Simulation summary

Calculations on NiGeS [Cc, monoclinic] with r2SCAN meta-GGA yield a volume of 16 Å³/atom. Calculations on La3SbO6 [Cmc2_1, orthorhombic] with HSE06 hybrid DFT yield a volume of 17 Å³/atom. Calculations on Th2CdTe [Fm-3m, cubic] with GGA-PBEsol yield a volume of 27 Å³/atom. Calculations on CdBrF [Pmmn, orthorhombic] with r2SCAN+D4 yield a volume of 23 Å³/atom. Calculations on potarite (PdHg) [P4/mmm, tetragonal] with r2SCAN+rVV10 yield a volume of 17 Å³/atom. Measurements on it find a volume of 16.95 Å³/atom (diffraction). Calculations on BaBiPo3 [P2_1/m, monoclinic] (non-spin-polarized) with r2SCAN+rVV10 yield a volume of 39 Å³/atom. Calculations on Lu2Cd3Sn3 [Fmmm, orthorhombic] with DFT-LDA yield a volume of 22 Å³/atom. With r2SCAN meta-GGA, we obtain for VAsP [C2/m, monoclinic] a volume of 15 Å³/atom.